Calculated properties

KTaO3 [Pm-3m], -3% biaxial strain in the (001) plane by PBE0 -> computed E_g 4.35 eV; vs measured: KTaO3 (Pm-3m): band gap 3.6 eV (n-type)
B20 RuGe, at 4 GPa by PBE (remark: doubtful: the gap is so narrow that the bands may be crossed or inverted) -> computed E_g 0.14 eV; vs measured: RuGe (B20 cubic, P213) at ambient pressure: band gap 0.15 eV (ceramic, electrical resistivity)